DFT results

Measurements on ScAg (Pm-3m) find a volume of 19.86 Å³/atom (diffraction). With PBE, we obtain for B2 ScAg [Pm-3m] a mean atomic volume of 20.3 Å³ per atom. With MACE-MPA-0 (machine-learned potential), we obtain for K$_{3}$NaTe$_{2}$O$_{6}$ [P$\bar{3}$, No. 147] a mean atomic volume of 19.2 Å³ per atom. Calculations on Ag2InGaS4 [I-4] with PET-OMAD-S (machine-learned potential) yield a mean atomic volume of 22.4 Å³ per atom. With PBEsol, we obtain for Ga$_{3}$AlP$_{4}$ [Pmm2, No. 25] a mean atomic volume of 20.2 Å³ per atom. Calculations on ThCu$_{2}$Si$_{2}$ [I4/mmm, No. 139] with PBEsol yield a mean atomic volume of 16.2 Å³ per atom. With PBEsol, we obtain for ZrGeTiSiS8 [I-4m2] (at 10 GPa) a mean atomic volume of 19.1 Å³ per atom. Calculations on InBPAs [R3m, No. 160] (at 2.5 GPa) with PBE yield a mean atomic volume of 17.7 Å³ per atom. Calculations on Li3FeN2 [Ibam] (-1.2% uniaxial strain along [010]) with PBEsol yield a mean atomic volume of 8.5 Å³ per atom. With PBE, we obtain for ZrTi$_{2}$GeO$_{8}$ [P2, No. 3] a mean atomic volume of 12.2 Å³ per atom. Calculations on MgCd5Te6 [P3m1] with PET-MAD-S 1.6 (machine-learned potential) yield a mean atomic volume of 35.0 Å³ per atom. With PET-MAD-S 1.6 (machine-learned potential), we obtain for CuNiSeTe [R3m, No. 160] (at 8 GPa) a mean atomic volume of 16.6 Å³ per atom. Calculations on Ga2Al2N2AsP [P2] (+0.5% biaxial strain in the (001) plane) with PBE yield a mean atomic volume of 16.1 Å³ per atom.